Calculated properties

At the GFN1-xTB (tight binding) level, SbB5P6 [P-62m] (at 2 GPa) shows a cell volume per atom of 15.9 Å³/atom. According to DFT (PBE), AlAg [R-3m] has a cell volume per atom of 17.2 Å³/atom. At the PBE0@PBE level, P-gold(I) bromide (under biaxial strain of -0.8% in the (001) plane) shows a calculated min. direct gap of 3.112 eV. At the WC level, Sc3Y2Al3N8 [Cm] (remark: doubtful: it includes the strain energy of another functional's geometry) shows a ΔEf of -1.57 eV atom⁻¹. At the GFN1-xTB (tight binding) level, GeBi4Te7 [P-3m1] (-0.75% uniaxial strain along [1-100]) shows a strain energy of 0.166 meV/atom and a uniaxial normal stress (compression negative) of -0.282 GPa. According to DFT (PBEsol), MgZnSe2 [Pmn21] has a cell volume per atom of 24.3 Å³/atom. At the DFT (PBEsol) level, body-centered cubic niobium shows a N(E) within ~0.2 eV of EF of 1.465 states/eV per atom, a mean Fermi velocity ⟨vF⟩ of 5.782 10⁵ m/s and a melting temperature Tm of 2667 K. In the lab, Nb (Im-3m) shows a melting point of 2468 °C (bcc, polycrystal, reactor grade, unalloyed). According to DFT (PBEsol), LaSc2N3 [P-3m1] has a cell volume per atom of 13.2 Å³/atom. According to DFT (LDA), Ba3NSb [Pm-3m] (on the lattice of Sr3NSb) (remark: without LO-TO splitting) has an ω_max(Γ) of 174 1/cm. According to DFT (PBEsol), Mn6RuPtN2 [P4/mmm] (ε_biax = +1.5% in the (001) plane, all other strains zero) (remark: doubtful) has a N(E) within ~0.2 eV of EF of 0.790 states/eV per atom, a spin polarization near EF of 18.19 %, a largest local magnetic moment (spin contribution) of 3.125 μB, a strain energy of 5.303 meV/atom and a mean in-plane stress σ∥ (positive = tensile) of 5.709 GPa. According to DFT (PBEsol), tantalum pentoxide (Ta2O5) [I4/mmm] (at 10 GPa) has a cell volume per atom of 17.7 Å³/atom. In experiments on Ta2O5 (Pmmm) at ambient pressure, the volume is 12.73 Å³/atom (diffraction). At the MS2 level, bcc indium (ε_[111] = -2%, uniaxial) shows a N(E) within ~0.2 eV of EF of 0.451 states/eV per atom, a mean Fermi velocity ⟨vF⟩ of 15.73 10⁵ m/s, a strain energy of 0.449 meV/atom and a uniaxial normal stress (compression negative) of -0.283 GPa. According to DFT (PBE), InGa2AlSb4 [Cm] (remark: doubtful: the gap is so narrow that the bands may be crossed or inverted) has a calculated Eg of 0.10 eV. At the DFT (PBE) level, Cu4Br3Cl [Pm-3m] (remark: without LO-TO splitting) shows an ω_max(Γ) of 139 1/cm. According to rev-vdW-DF2, Mn5FeSn2 [Amm2] (under biaxial strain of -1.2% in the (010) plane) has a net magnetization of 1.25 μB per atom. At the DFT (PBE) level, Li3AsO4 [Pmn21] (+1% biaxial strain in the (001) plane) shows a largest Li–ligand distance in the first coordination shell of 2.048 Å and a strain along the (001) plane normal of -0.582 %.